First-principles data

TaNb3O8 (Pmmm), under biaxial strain of +2% in the (010) plane; PBE; volume per atom: 12.4 Å³/atom
Co3NiTe4 (P2/m); MACE-MPA-0 (machine-learned potential); volume per atom: 18.0 Å³/atom
ZrTiO4 (P-4m2), at a pressure of 4 GPa; rigid-ion Morse (force field); volume per atom: 10.9 Å³/atom
Co3Pd (Imm2), -2.4% biaxial strain in the (010) plane; MEAM (force field); volume per atom: 12.0 Å³/atom
Ni4N (P-43m); PBEsol; volume per atom: 10.3 Å³/atom
Ni4In7Sb (R3m); LDA; volume per atom: 18.7 Å³/atom
Ba3Ru2O7 (I4/mmm), +1% uniaxial strain parallel to [001]; PBEsol; volume per atom: 13.9 Å³/atom
rock salt NaH; optB88-vdW; volume per atom: 13.8 Å³/atom [experiment: volume 14.53 Å³/atom (diffraction)]